Crystal; Symmetry; Method; Result; lab value
Ba₂O(O₂); #187; r2SCAN meta-GGA; net magnetic moment 0.0 μB/atom; -
RhSbSe₂S; #62; r2SCAN+rVV10; formation energy -0.5 eV/atom; -
Rb₂LiWBr₆; #187; r2SCAN meta-GGA; "density 4.50 g/cm³; energy above competing phases 45 meV/atom; cohesive energy 3.27 eV/atom"; -
calcium nickel nitride; #131; DFT (PBE); net magnetic moment 0.0 μB/atom; -
RbTiF₅; #74; r2SCAN meta-GGA; formation energy -3.6 eV/atom; -
G-phase Sc₆Ni₁₆Si₇; -; DFT (PBEsol); "mean linear thermal expansion at 300 K in the full quasi-harmonic approximation by PBEsol 11.1 10⁻⁶/K; share of the other modes' expansion at 300 K that stiffening modes cancel, by PBEsol 0.0 %"; -
Tl₃SeF; #11; r2SCAN meta-GGA; volume 29 Å³/atom; -
Ag₂BaSnS₄; #23; HSE06 hybrid DFT; calculated band gap 1.2 eV; band gap = 1.88 eV (orthorhombic, single crystal)
NiMoO₃F; #9; r2SCAN+U; density 5.54 g/cm³; -
EuGaPO₄; #11; r2SCAN+U, with Eu²⁺ and U = 5 eV; band gap with the 4f electrons by r2SCAN+U 2.06 eV; -
sodium antimonite; #14; DFT (PBE); volume 21 Å³/atom; -
Cs₂NaMnCl₆; #139; r2SCAN+rVV10; net magnetic moment 0.4 μB/atom; -
Th₂N₂Te; #164; DFT (PBE); volume 22 Å³/atom; Th2N2Te (I4/mmm): volume = 21.81 Å³/atom (diffraction)
KNbS₂; #194; HSE06 hybrid DFT; calculated band gap 1.1 eV; -
rocksalt manganese monoxide; -; PBE0; band gap by PBE0 3.62 eV; band gap = 3.6 eV (manganosite)
Ra₂PbO₄; #12; r2SCAN meta-GGA; volume 21 Å³/atom; -